Calculated properties

## Mg$_{5}$SSe$_{4}$ in I4/mmm
evGW@r2SCAN results
computed band gap: 3.49 eV

## Ti2RuAl in Immm
HSE06 results
density of states within about 0.2 eV of the Fermi level: 0.502 states/eV per atom
mean Fermi velocity: 4.094 10⁵ m/s

## Lu$_{2}$CuO$_{4}$ (lutetium copper oxide) in Cmce
r2SCAN results
lowest optical phonon at the zone centre (negative if imaginary): -187.6 cm⁻¹

## vacancy-ordered double perovskite Cs$_{2}$TiBr$_{6}$
r2SCAN+rVV10 results
volume: 33.4 Å³/atom

## CaMg$_{5}$Sb$_{4}$ (calcium magnesium antimonide) in P$\bar{3}$m1
PBEsol results
remark: doubtful
mean electronic relative permittivity: 12.33
mean lattice thermal conductivity at 300 K: 1.914 W/(m K)
lattice thermal conductivity across the c axis at 300 K: 1.804 W/(m K)
lattice thermal conductivity along the c axis at 300 K: 2.134 W/(m K)
mean lattice thermal conductivity at 300 K with a single isotope of each element: 1.928 W/(m K)
long-wavelength refractive index (mean over directions): 3.512

## In$_{3}$GaSb$_{4}$ (indium gallium antimonide) in P$\bar{4}$3m
r2SCAN results
energy of formation: -0.23 eV/atom

## TaCo5 in Cmmm
PBEsol results
net moment: 0.78 μB/atom

## Cd5STe4 in R3m, -1.6% uniaxial strain along [1-100]
HSE06 results
mean transverse strain: 0.529 %

## KHSe in R3m
PBEsol results
lowest optical phonon at the zone centre (negative if imaginary): 90.24 cm⁻¹
mean electronic relative permittivity: 3.365
long-wavelength refractive index (mean over directions): 1.834

## Nb-Ga compound Nb$_{8}$Ga in Fmmm
mBEEF results
density of states within about 0.2 eV of the Fermi level: 0.900 states/eV per atom

## Sr$_{2}$O$_{5}$I in C2
r2SCAN results
lattice constant a: 10.82 Å
lattice constant b: 4.815 Å
density: 4.324 g/cm³
β of the conventional cell: 123.4 °

## YAu$_{2}$Si$_{2}$ (yttrium gold silicide) in I4/mmm, in the YFe$_{2}$Si$_{2}$ lattice
vdW-DF3-opt2 results
lowest optical phonon at the zone centre (negative if imaginary): 99.91 cm⁻¹

## Ga$_{4}$AlN$_{5}$ (gallium aluminum nitride) in I$\bar{4}$
LDA results
computed smallest direct gap: 2.361 eV
measured: Al0.2Ga0.8N (alloy, wurtzite, P63mc): band gap 3.88 eV (film, 295 K, optical transmission)

## Hf-V-Al compound HfVAl$_{6}$ in P4/mmm
LDA results
energy of formation: -0.34 eV/atom

## A-type Y$_{2}$O$_{3}$
GAM results
remark: without LO-TO splitting
top optical phonon: 465 cm-1
measured: Y2O3 (Ia-3): highest zone-centre phonon 592 cm⁻¹ (powder, Raman)

## Sr$_{3}$BeN$_{2}$O in P4/mmm
TASK results
hole mass (harmonic mean over directions): 0.799 m_e

## Si$_{6}$GeC$_{5}$ in P31m, under +4.5% shear between [1$\bar{1}$00] and [0001]
HSE06 results
remark: without LO-TO splitting
top optical phonon: 836 cm-1

## Zr-Ru-Cu compound ZrRuCu$_{2}$ in P4/mmm
r2SCAN results
volume: 14.4 Å³/atom

## ScCuMnGe$_{2}$ (scandium copper manganese germanide) in I$\bar{4}$m2
PBEsol results
density of states within about 0.2 eV of the Fermi level: 0.603 states/eV per atom
spin polarisation near the Fermi level: -12.82 %
shear modulus (Hill average): 45.48 GPa
Young's modulus (Hill average): 120.2 GPa
elastic constant C11: 149.1 GPa
elastic constant C12: 84.30 GPa

## Sc$_{2}$S$_{2}$Te in Immm
mBJ results
hole mass (harmonic mean over directions): 0.338 m_e

## SnSbAsO$_{6}$ in P312
HSE06 results
remark: without LO-TO splitting
top optical phonon: 705 cm-1

## CdRh2Sn in Fm-3m
WC results
computed band gap: 0.00 eV

## Pd-In compound Pd$_{3}$In$_{2}$ in I4/mmm
LAK results
remark: doubtful: it includes the strain energy of another functional's geometry
energy of formation: -0.46 eV/atom

## Sr$_{6}$Pb$_{2}$SO in Fm$\bar{3}$m
HSE06 results
remark: doubtful: the gap is so narrow that the bands may be inverted
mean electron mass: 0.06 m_e

## La4O in Pm-3m
HSE06 results
density of states within about 0.2 eV of the Fermi level: 0.987 states/eV per atom

## WInO$_{4}$ (tungsten indium oxide) in Cmmm, +3% (001) biaxial strain
r2SCAN results
volume: 12.4 Å³/atom

## InGeAlTe$_{3}$ in P3m1
SevenNet-0 (machine-learned potential) results
remark: without LO-TO splitting
top optical phonon: 229 cm-1

## Ta-Mn-Fe-Ru compound Ta$_{2}$MnFeRu$_{4}$ in I4/mmm
PET-OMat-S (machine-learned potential) results
lowest optical phonon at the zone centre (negative if imaginary): 70.20 cm⁻¹

## Y$_{2}$Zr$_{2}$GeSi in P4mm
LDA results
density of states within about 0.2 eV of the Fermi level: 0.916 states/eV per atom

## Pt-Ga-Al compound Pt$_{4}$GaAl$_{3}$ in P4/mmm
MS1 results
density of states within about 0.2 eV of the Fermi level: 0.327 states/eV per atom

## YTlGeBr6 in P312
SOGGA11-X results
computed band gap: 5.69 eV

## W-Pd compound WPd$_{3}$ in P6$_{3}$/mmc
r2SCAN results
volume: 14.9 Å³/atom